Simulation summary

Measurements on Si3N4 (P63/m) at ambient pressure find a volume of 10.39 Å³/atom (200 K, diffraction). Si3N4 [P63/m] (at 15 GPa, started as P63) was studied in SevenNet-0+D3(BJ) (machine-learned potential), where its V/N equals 9.9 A^3/atom.
HgPbO3 [Cmcm] was studied in SevenNet-0 (machine-learned potential), where its V/N equals 14.8 A^3/atom.